Calculated properties

Within optB88-vdW, germanium-site tin (Sn_Ge) (9-fold site) in WCoGe (P31m) (1/9 substitution) (remark: doubtful: it includes the strain energy of another functional's geometry) is found to have a substitutional energy of 1.19 eV. The neutral tin self-interstitial (Sn_i) in InSnSe3 (P-1) (cell size N_atoms = 30) was studied in HSE06 (remark: doubtful: the average over energy may be far from the value at the Fermi level itself, and can even change the other way), where its electronic density of states near the Fermi level (within about 0.4 eV) equals 0.147 states/eV per atom. Within r²SCAN, PuZn2 (Fd-3m) (remark: doubtful: it includes the strain energy of another functional's geometry) is found to have a formation energy from the elements of -0.29 eV atom⁻¹. A (10-11)-cut slab of Ni2AuIn4 (film thickness ~7 Å, plane indexed on the ordered lattice, Bi replacing the outermost In atoms) was studied in WC, where its work function φ equals 4.08 eV. a MoRu2Ni(100) slab (Imm2) (film thickness 8.1 Å) was studied in vdW-DF2, where its electronic density of states near the Fermi level (within about 0.2 eV) equals 1.238 states/eV per atom. The (010) surface of Ag2HgSnS3Te (Cm) (16.3 Å film) was studied in HISS, where its electron affinity χ equals 4.92 eV. Within PBEsol, Cs2IrClBr5 (I4mm) is found to have a shear sound speed (polycrystalline) of 1.069 km s⁻¹ and a θD from elastic constants of 111.8 K. Within PET-MAD-S 1.6 (machine-learned potential), Pd2GeSi (P4mm) is found to have a K0 of 126 GPa. Within MS0, a neutral gold vacancy defect (Vac_Au) (site 2 of 4) in YTiAu6 (Pmm2) (cell size N_atoms = 32) is found to have an electronic density of states near the Fermi level (within about 0.4 eV) of 0.470 states/eV per atom. a Ga3Al2As3Sb2(010) slab (Cm) (film thickness 4.1 Å) was studied in r²SCAN, where its ionization potential (IP) equals 5.40 eV. an orthorhombic perovskite BaHfS3(001) slab (film thickness 3.5 Å) was studied in PBEsol, where its mean nearest-neighbour distance equals 2.551 Å, its geometric slab thickness excluding atomic radii equals 2.122 Å and its minimum interatomic distance equals 2.392 Å. Within HSE06, the (110) surface of HfZrMoZn (P4mm) (7.1 Å film) (remark: doubtful: it includes the strain energy of another functional's geometry) is found to have a surface energy γ of 2.06 J m-2. Calcium-site copper (Cu_Ca) in cubic inverse perovskite Ca3GeO (1/21 substitution) was studied in HSE06, where its calculated largest eigenvalue gap in the neighborhood of the Fermi level equals 0.434 eV and its calculated energy separation between the highest filled and lowest empty states equals 0.000 eV. When Ca3GeO (Imma) is measured, the optical gap is 0.8 eV (from a Tauc plot for a direct gap, at room temperature, by diffuse reflectance, on a pressed powder). Within SOGGA, neutral oxygen at an interstitial site (O_i) in SrPdAg4 (F-43m) (24 atoms per supercell, pure elements as reference) (remark: doubtful: it includes the strain energy of another functional's geometry) is found to have a formation energy of -1.70 eV. The neutral silver self-interstitial (Ag_i) in Ag7Al (P-1) (cell size N_atoms = 24) was studied in r²SCAN, where its electronic density of states near the Fermi level (within about 0.4 eV) equals 0.249 states/eV per atom. an In2GaTe2Se(100) slab (I4mm) (film thickness 6.3 Å) was studied in r2SCAN+D4, where its work function φ equals 4.52 eV.